{"compound": "Ge2SiN4", "space_group": "R3m", "system": "ε_biax = +1.5% in the (11-20) plane", "method": "optB88-vdW", "calculated direct band gap [eV]": 1.698}
{"compound": "titanium", "space_group": "Fm-3m", "method": "TPSS", "volume [Å³ per atom]": 17.0, "experiment": "Ti (P63/mmc): volume 17.66 Å³/atom (diffraction)"}
{"compound": "titanium tin telluride TiSnTe4", "space_group": "Imma", "method": "revPBE", "remark": "doubtful: it includes the strain energy of another functional's geometry", "enthalpy of formation [eV atom⁻¹]": -0.34}
{"compound": "NiBi2HfO6", "space_group": "R3", "method": "PBEsol0", "magnetic moment per atom [μB/atom]": 0.20}
{"compound": "intermetallic RuCo", "space_group": "P3m1", "method": "DFT (PBEsol)", "lattice parameter along the a axis [Å]": 2.616, "unit-cell parameter c [Å]": 20.14, "crystal density [g/cm^3]": 11.13, "average nearest-neighbor distance [Å]": 2.489, "minimum distance from Co to its nearest neighbors [Å]": 2.418, "largest Co–ligand distance in the first coordination shell [Å]": 2.616}
{"compound": "metallic silver", "method": "PET-OMAD-S (machine-learned potential)", "K_0 [GPa]": 113, "experiment": "bulk modulus 100 GPa (approximate value)"}
{"compound": "rubidium lutetium fluoride RbLuF4", "space_group": "R-3m", "method": "DFT (PBEsol)", "remark": "doubtful", "lattice parameter along the a axis [Å]": 3.893, "average nearest-neighbor distance [Å]": 2.257}
{"compound": "InAlN2", "space_group": "P-4m2", "method": "DFT (PBEsol)", "direction-averaged hole mass m_h (harmonic mean) [m0]": 0.333, "Hill shear modulus [GPa]": 78.79, "VRH-averaged elastic modulus E [GPa]": 204.2, "elastic stiffness c11 [GPa]": 303.8, "elastic stiffness c12 [GPa]": 61.06}
{"compound": "intermetallic Ta2MoHg", "space_group": "Fm-3m", "method": "r2SCAN+SOC", "volume [Å³ per atom]": 17.7}
{"compound": "calcium zinc nitride Ca2ZnN2", "space_group": "I4/mmm", "system": "ε = +2.4% along [110], all other strain components zero", "method": "DFT (PBE)", "wavenumber of the lowest-lying optical phonon at the Brillouin zone centre (negative if imaginary) [cm-1]": 136.8}
{"compound": "NiMo2", "space_group": "Fm-3m", "method": "DFT (PBEsol)", "enthalpy of formation [eV atom⁻¹]": 0.71}
{"compound": "magnesium cadmium zinc oxide Mg6CdZnO8", "space_group": "P4/mmm", "system": "ε_biax = +1.5% in the (001) plane", "method": "DFT (PBE)", "energy relative to the unstrained structure [meV atom⁻¹]": 3.379, "mean biaxial stress (tension positive) [GPa]": 3.561}
{"compound": "Mn2OTe", "space_group": "R-3m", "method": "SCAN", "remark": "doubtful", "density of states within about 0.2 eV of the Fermi energy [states/eV per atom]": 0.147}
{"compound": "HfSi2O6", "space_group": "C222", "system": "ε_biax = -0.8% in the (100) plane", "method": "WC", "remark": "doubtful", "direction-averaged hole mass m_h (harmonic mean) [m0]": 1.892}
{"compound": "GeSi3O8", "space_group": "C2/m", "method": "DFT (PBE)", "calculated E_g [eV]": 3.59}
{"compound": "HfZrN2", "space_group": "P4/nmm", "method": "vdW-DF-C09", "density of states within about 0.2 eV of the Fermi energy [states/eV per atom]": 0.296}
{"compound": "lutetium gallium aluminum oxide LuGa2AlO6", "space_group": "Cm", "system": "ε_biax = -3% in the (001) plane", "method": "HSE06@PBE", "calculated direct band gap [eV]": 5.161}
{"compound": "Pb2SSe", "system": "two-dimensional structure, uniaxial strain ε_yy = +2%, y in-plane and ⊥ shortest lattice vector", "method": "HSE06@PBE", "remark": "doubtful", "conduction band minimum below the vacuum level [eV]": 2.94}
{"compound": "zinc telluride", "method": "DFT (r2SCAN)", "calculated E_g [eV]": 1.86, "experiment": "band gap 2.39 eV (2 K)"}
{"compound": "TlI", "space_group": "Cmcm", "method": "rev-vdW-DF2", "K_0 [GPa]": 16, "experiment": "bulk modulus 17.1 GPa"}
{"compound": "hafnium tungsten oxide HfWO5", "space_group": "I4mm", "system": "at a pressure of 12 GPa", "method": "DFT (r2SCAN)", "remark": "doubtful", "unit-cell parameter c [Å]": 8.482, "minimum distance from O to its nearest neighbors [Å]": 1.761, "volumetric strain [%]": -11.05}
{"compound": "ditantalum pentoxide", "space_group": "I4/mmm", "method": "DFT (LDA)", "volume [Å³ per atom]": 18.6, "experiment": "Ta2O5 (Pmmm): volume 12.73 Å³/atom (diffraction)"}
{"compound": "BiCoO3", "space_group": "R3c", "system": "-2% biaxial strain in the (0001) plane", "method": "MACE-MPA-0 (machine-learned potential)", "volume [Å³ per atom]": 12.1}
{"compound": "MoGeC2", "space_group": "P3m1", "system": "+1.5% [0001] uniaxial strain", "method": "DFT (PBEsol)", "lattice parameter along the a axis [Å]": 3.174, "unit-cell parameter c [Å]": 11.31, "crystal density [g/cm^3]": 6.482, "average nearest-neighbor distance [Å]": 1.984, "minimum distance from Mo to its nearest neighbors [Å]": 1.991, "largest Mo–ligand distance in the first coordination shell [Å]": 2.091}